DFT results

Calculations on tetragonal NbRu<sub>2</sub>Ti (P4/mmm, tetragonal) with DFT (PBE) yield a formation energy of -0.5 eV per atom.

With rVV10, we obtain for tetragonal As<sub>3</sub>Ga<sub>2</sub>In(100) surface (I-4m2, tetragonal) (film 10.4 angstroms in thickness) a surface energy of 0.7 J/m².

Calculations on an isolated sheet of monoclinic ordered GaTe<sub>0.5</sub>Se<sub>0.25</sub>S<sub>0.25</sub> (Cm, monoclinic) (layer count 1) with PBE+D3(BJ) yield a formation energy of -0.4 eV per atom.

With rev-vdW-DF2, we obtain for a sheet of graphite (C) (P63/mmc) (2 layers) (remark: without LO-TO splitting) a highest zone-center phonon frequency of 1566 cm⁻¹.

With DFT (LDA), we obtain for rhombohedral AlSSeTl(11-20) surface (R3m, rhombohedral) (film 5.5 angstroms in thickness) an electron affinity of 3.6 eV.

Calculations on orthorhombic Ge<sub>2</sub>IrNi(100) surface (Pmn2<sub>1</sub>, orthorhombic) (film 3.6 angstroms in thickness) with DFT (PBE) (remark: doubtful: it includes the strain energy of another functional's geometry) yield a surface energy of 1.1 J/m².

With WC, we obtain for a sheet of Hf4Se5S3 (remark: doubtful: it includes the strain energy of another functional's geometry) an energy of mixing from HfS2 and HfSe2 as such sheets of 0.772 meV/atom.

With DFT (r2SCAN), we obtain for fluorine substituting for oxygen (F<sub>O</sub>) (3-fold site) in monoclinic HfO<sub>6</sub>SnSr<sub>2</sub> (C2/m, monoclinic) (with 16.7% fluorine) a lattice constant a of 10.43 Å, a lattice constant b of 5.851 Å, a lattice constant c of 5.858 Å, a mean distance from the doped site to its 2 nearest neighbours of 2.307 Å and a change in volume per atom of 9.133 %.

With DFT (r2SCAN), we obtain for a neutral missing nitrogen atom (v<sub>N</sub>) in rhombohedral ordered Sc<sub>0.5</sub>In<sub>0.5</sub>N (R-3m, rhombohedral) (28-site supercell, all Δμ = 0 relative to the elemental phases) (remark: doubtful: it includes the strain energy of another functional's geometry) a formation energy of 3.4 eV.

With DFT (r2SCAN), we obtain for monoclinic GeSb<sub>2</sub>SnTe<sub>5</sub>(010) surface (Cm, monoclinic) (film 12.2 angstroms in thickness) a calculated band gap of 0.6 eV.

With DFT (PBEsol), we obtain for N substituting for O (4-fold site) in RhAlO3 (P63/mmc) (5.56% N) a lattice constant a of 3.121 Å, a lattice constant c of 11.75 Å, a mean distance from the doped site to its 4 nearest neighbours of 1.995 Å and a change in volume per atom of 0.319 %.

Calculations on NaCl-type scandium monosulphide(110) surface (film 7.3 angstroms in thickness) with optB86b-vdW yield a work function of 3.4 eV.

With DFT (LDA), we obtain for an isolated sheet of rhombohedral I<sub>6</sub>PbSn (R3, rhombohedral) (layer count 1) an ionization potential of 6.4 eV.

Calculations on the (100) surface of ZrSe2 (Pca21) (10.0 Å film) with DFT (PBE) yield an ionization potential of 4.1 eV. As measured, ZrSe2 (P-3m1) has an ionisation energy of 6.12 eV (single crystal, (001) face, photoemission).

Calculations on monoclinic GaInS<sub>3</sub>(010) surface (Cc, monoclinic) (film 6.7 angstroms in thickness) with rSCAN (remark: doubtful: it includes the strain energy of another functional's geometry) yield a surface energy of 0.5 J/m².

With DFT (PBE), we obtain for rhombohedral ScAlO<sub>3</sub> (scandium orthoaluminate) (R3c, rhombohedral) a hole mass (harmonic mean over directions) of 1.148 m_e.

With DFT (LDA), we obtain for a sheet of SnZnS2 (R3m) (4 layers) (remark: doubtful: the gap is so narrow that the bands may be inverted) a mean electron effective mass of 0.52 electron masses.

With DFT (PBE), we obtain for orthorhombic Al<sub>2</sub>CNTi<sub>2</sub>(010) surface (Imm2, orthorhombic) (film 6.2 angstroms in thickness) a density of states within about 0.2 eV of the Fermi level of 0.619 states/eV per atom.

With DFT (PBE), we obtain for sulfur substituting for tellurium (S<sub>Te</sub>) in tetragonal ordered ZnTe<sub>0.5</sub>Se<sub>0.5</sub> (P-4m2, tetragonal) (1 of 8 replaced) a lattice constant a of 4.184 Å, a lattice constant c of 5.903 Å, a mean distance from the doped site to its 4 nearest neighbours of 2.400 Å and a change in volume per atom of -2.373 %.

Calculations on trigonal Cd<sub>3</sub>S<sub>2</sub>Se<sub>3</sub>TeZn<sub>3</sub>(10-10) surface (P31m, trigonal) (film 12.6 angstroms in thickness) with DFT (LDA) (remark: doubtful: it includes the strain energy of another functional's geometry) yield a surface energy of 0.5 J/m².

Calculations on a sheet of alpha-TiCl3 (R-3) (2 layers) with DFT (LDA) yield a work function of 5.4 eV.

Calculations on monoclinic ordered Hf<sub>0.5</sub>Zr<sub>0.5</sub>O<sub>2</sub> (P2<sub>1</sub>/c, monoclinic) with CHGNet 0.3.0 (machine-learned potential) yield a volume of 13 Å³ per atom.

With DFT (PBEsol), we obtain for orthorhombic GeMoSi(100) surface (Pnma, orthorhombic) (film 6.2 angstroms in thickness) a surface energy of 2.3 J/m².

With DFT (r2SCAN), we obtain for a slab cut parallel to the (110) plane of IrRuSi<sub>2</sub> (roughly 15 Å in thickness, outermost Ru sites occupied by Ni) a work function of 4.9 eV.